In experiments on Pb (Fm-3m), the bulk modulus is 43 GPa (298 K, isothermal). At the DFT-r2SCAN level, Pb (Fm-3m) shows a B0 of 45 GPa.
At the LAK level, BiVO₂(SeO₃)₂ (#14) shows a calculated direct band gap of 2.84 eV.
In the lab, GaN (P63mc) shows a formation enthalpy of -160 kJ/mol. At the PBE+D3 level, zinc-blende GaN shows an E_f of -0.5 eV/atom.
Experiment gives K3SbS4 (Cmc21) a volume of 29.12 Å³/atom (diffraction). At the DFT-PBEsol level, orthorhombic K₃SbS₄ shows a V/N of 29 A^3/atom.
In the lab, V3Si (Pm-3n) shows a C44 of 80.9 GPa (300 K). According to DFT-PBE, A15 V₃Si (#223) has an elastic tensor component C33 of 239 GPa, an elastic tensor component C44 of 67.9 GPa and an elastic tensor component C66 of 67.9 GPa.
Measurements on Bi12TiO20 (I23) find a C44 of 24 GPa (295 K). According to vdW-DF2, Bi₁₂TiO₂₀ (#197) has an elastic tensor component C33 of 99.0 GPa, an elastic tensor component C44 of 19.4 GPa and an elastic tensor component C66 of 19.4 GPa.
According to DFT-PBE, TaCl₅ (#12) (remark: it relaxed far from the starting structure) has a unit cell dimension a of 20.495 Å, a cell parameter along the b axis of 19.064 Å, a c lattice constant of 6.644 Å and a unit-cell angle β of 91.19 °.
At the B3LYP level, RbClO₃ (#160) shows a highest Γ phonon frequency (with NAC) of 1012 1/cm.
Measurements on AlN (P63mc) find a static permittivity of 8.9 (at 1 GHz). According to r2SCAN+D3, wurtzite AlN (#186) has a static dielectric constant of 8.
According to vdW-DF3-opt2, LaCu₂ (#191) has an E_f of -0.2 eV/atom.
Experimentally, SnS (Pnma) has a formation enthalpy of -100 kJ/mol (298 K). According to r2SCAN0, herzenbergite (SnS) has an E_f of -0.5 eV/atom.
Experimentally, Co2VGa (Fm-3m) has a saturation moment per atom of 0.48 μB (L2_1 Heusler). According to revPBE+D3, full-Heusler Co₂VGa has a total magnetic moment per atom of 0.5 Bohr magnetons per atom.
As measured, CuI (F-43m) has a static permittivity of 6.5. At the HSE06+D3 level, γ-CuI (#216) shows a static dielectric constant of 6.
Experimentally, LiMgVO4 (Cmcm) has a volume of 10.80 Å³/atom (293 K, diffraction). According to r2SCAN+rVV10, LiMgVO₄ (#63) has a V/N of 11 A^3/atom.
At the BLYP level, B2 YIr (#221) shows a spin contribution to the Ir magnetic moment of 0.00 Bohr magnetons.
At the rev-vdW-DF2 level, AlBr₃ (#14) shows a unit cell dimension a of 7.480 Å, a cell parameter along the b axis of 6.917 Å, a c lattice constant of 10.090 Å and a unit-cell angle β of 96.73 °.
Experimentally, LaPO4 (P21/c) has a formation enthalpy of -1912.5 kJ/mol (monoclinic, 298 K). According to MACE-MPA-0 (a learned potential that was trained on PBE), at its own relaxed structure and not DFT's, monoclinic LaPO₄ has an E_f of -3.0 eV/atom.
Measurements on In0.5Al0.5P (alloy, F-43m) find a smallest direct gap of 2.69 eV (film, 5 K). According to r2SCANh, ordered In₀.₅Al₀.₅P (#122) has a calculated direct band gap of 2.45 eV.
At the DFT-r2SCAN level, alpha-FeP4 (P21/c) shows a unit cell dimension a of 4.615 Å, a cell parameter along the b axis of 13.641 Å, a c lattice constant of 6.997 Å and a unit-cell angle β of 101.57 °.
When Tl2Hg3S4 (C2/c) is measured, the volume is 25.07 Å³/atom (293 K, diffraction). At the revTPSS level, Tl₂Hg₃S₄ (#15) shows a V/N of 26 A^3/atom.
According to RPBE, Al2W3O12 (Pbcn) has a calculated band gap Eg of 4.4 eV.
Measurements on ScPO4 (I41/amd) find a = 6.573, c = 5.792 Å (powder X-ray diffraction). According to revTPSS, zircon-type ScPO₄ (#141) has a unit cell dimension a of 6.618 Å and a c lattice constant of 5.798 Å.
When AgF (Fm-3m) is measured, the zone-centre LO phonon is 9.6 THz (NaCl structure). According to HSE06+D3, NaCl-type AgF has a highest Γ phonon frequency (with NAC) of 308 1/cm and a LO phonon frequency at Γ of 308 1/cm.
According to DFT-PBEsol, B20 RuGe has a V/N of 14 A^3/atom.
As measured, KFeO2 (Pbca) has a formation enthalpy of -691 kJ/mol (298 K, thermochemical tables). According to r2SCAN+U, KFeO₂ (#61) has an E_f of -1.8 eV/atom.
At the vdW-DF-cx level, Yb₂CdS₄ (#227) shows a spin contribution to the Yb magnetic moment of 0.44 Bohr magnetons.
At the optB88-vdW level, CsTi₃Bi₅ (#191) shows an E_f of -0.3 eV/atom.
Experiment gives Y2Ti2O7 (Fd-3m) a C11 of 329.5 GPa (single crystal, resonant ultrasound spectroscopy). At the HSE06+D3 level, pyrochlore Y₂Ti₂O₇ (#227) shows a shear modulus of a randomly oriented polycrystal of 119 GPa, a Young's modulus (isotropic average) of 301 GPa, an aggregate Poisson's ratio of 0.268, an elastic tensor component C11 of 384 GPa, an elastic tensor component C12 of 132 GPa and an elastic tensor component C13 of 132 GPa.
At the CAM-B3LYP level, antifluorite K₂Te (structure from r2SCAN with the rVV10 vdW correction) shows a calculated direct band gap of 5.54 eV.
According to DFT-HSE06, ilmenite NaBiO3 (R-3) has an E_f of -1.1 eV/atom.
At the BLYP level, ZnCr₂O₄ (#227) shows a spin contribution to the Cr magnetic moment of 2.37 Bohr magnetons.
As measured, AuSe (C2/m) has a = 8.355, b = 3.663, c = 6.262 Å (X-ray diffraction, on the paper's own axes). At the r2SCAN+D3 level, AuSe (#12) shows a unit cell dimension a of 8.367 Å, a cell parameter along the b axis of 3.683 Å, a c lattice constant of 6.353 Å and a unit-cell angle β of 105.68 °.